According to r2SCAN, monoclinic BaBiO₃ in C2/m, monoclinic has an E_f of -2.0 eV atom⁻¹.

At the PBEsol level, B₄La₃S₁₂Y in Pm, monoclinic shows an electron effective mass m* of 1.63 m_0.

At the HSE06 level, CoNb₄ in I4/m, tetragonal shows a density of states N(E) averaged over approximately E_F ± 0.2 eV of 0.539 states/eV per atom, a VRH shear modulus G of 50.94 GPa, an isotropic Young's modulus in the Voigt–Reuss–Hill (VRH) scheme of 140.5 GPa, an elastic stiffness constant C11 of 279.4 GPa, an elastic stiffness constant C12 of 162.5 GPa and an elastic stiffness constant C13 of 137.8 GPa.

At the PET-OMAD-S (machine-learned potential) level, InPdSn in F4̄3m, cubic shows a VRH shear modulus G of 25.25 GPa, an isotropic Young's modulus in the Voigt–Reuss–Hill (VRH) scheme of 68.85 GPa, an elastic stiffness constant C11 of 117.2 GPa, an elastic stiffness constant C12 of 67.67 GPa, an elastic stiffness constant C44 of 25.56 GPa and a Voigt-Reuss-Hill Poisson ratio ν_VRH of 0.364.

At the OFR2 level, NTi₂Zr in Cmmm, orthorhombic (with the lattice vectors of ZrTi₂O) shows a calculated energy gap of 0.0 eV.

According to PBEsol, B₂BaIr₃ in P6/mmm, hexagonal has a frequency of the lowest Γ-point optical mode (negative values denote imaginary frequencies) of 91.80 1/cm.

At the r2SCAN level, Al₂In₂NP₃ in Cm, monoclinic shows a volume per atom of 20 Å3/atom.

According to optB88-vdW+U, 3R-In₂S₄Zn ((0001) in-plane biaxial strain of +1%) has a volume per atom of 24 Å3/atom. Measurements on unstrained In2S4Zn (R3m) find a volume of 22.65 Å³/atom (diffraction).

According to r2SCAN, O₄Pb₃ in Pbam, orthorhombic (uniaxial [010] strain of +1.5%) has a volume per atom of 17 Å3/atom. In the lab, unstrained O4Pb3 (P42/mbc) shows a volume of 18.20 Å³/atom (293 K, diffraction).

At the PBEsol level, O₈SrTiV₂ in P3̄m1, trigonal shows a volume per atom of 14 Å3/atom.

According to vdW-DF2, BPt₆Y₂ in Fm3̄m, cubic has a density of states N(E) averaged over approximately E_F ± 0.2 eV of 0.645 states/eV per atom.

According to PET-OMat-S (machine-learned potential), kesterite-type Cu₂GeTe₄Zn ((110) in-plane biaxial strain of +0.5%) (remark: without LO-TO splitting) has a highest optical phonon frequency at Γ of 201 1/cm.

At the r²SCAN+SOC level, TaTi₂W₅ in I4/mmm, tetragonal shows an E_f of 0.0 eV atom⁻¹.

According to HSE06, BaO₂ in Cmcm, orthorhombic has a calculated E_g^dir of 4.421 eV.

According to PBEsol+D3, COSe in R3m, rhombohedral (remark: doubtful: it relaxed to a cell whose proportions differ from the given one's by over 8%) has a volume per atom of 20 Å3/atom.

According to r2SCAN, WCr2O8 in P-3m1 (remark: doubtful: it includes the strain energy of another functional's geometry) has an E_f of -1.9 eV atom⁻¹.

At the HSE06 level, CoFeRhSi in F4̄3m, cubic (uniaxial [001] strain of +1%) shows a frequency of the lowest Γ-point optical mode (negative values denote imaginary frequencies) of 213.6 1/cm.

According to HSE06, CsTaN2 in Fd-3m (on the lattice of CsVN2) has a mean nearest-neighbour (NN) spacing of 2.201 Å and a mean distance between the tantalum site and the 4 closest atoms of 1.791 Å.

At the PBEsol level, HfMoN₃Zr in P6₃mc, hexagonal shows a bulk modulus B_0 of 293 GPa.

At the PBEsol level, Al₂Mg₃O₆ in R3m, rhombohedral shows a bulk modulus B_0 of 159 GPa.

According to PBEsol, ZrVRu2 in P4/mmm has an E_f of -0.3 eV atom⁻¹.

According to LDA, Al₃BiIn₄P₆ in Cm, monoclinic (remark: doubtful) has a reciprocal of the direction-averaged inverse hole effective mass of 0.149 m_0.

According to PBEsol, CuGaMg₄ in I422, tetragonal (remark: without LO-TO splitting) has a highest optical phonon frequency at Γ of 266 1/cm.

At the PET-OMat-S (machine-learned potential) level, Fe₂InMn in Fm3̄m, cubic (remark: not the ground state) shows a VRH shear modulus G of 51.15 GPa, an isotropic Young's modulus in the Voigt–Reuss–Hill (VRH) scheme of 141.4 GPa, an elastic stiffness constant C11 of 230.5 GPa, an elastic stiffness constant C12 of 185.2 GPa, an elastic stiffness constant C44 of 87.33 GPa and a Voigt-Reuss-Hill Poisson ratio ν_VRH of 0.382.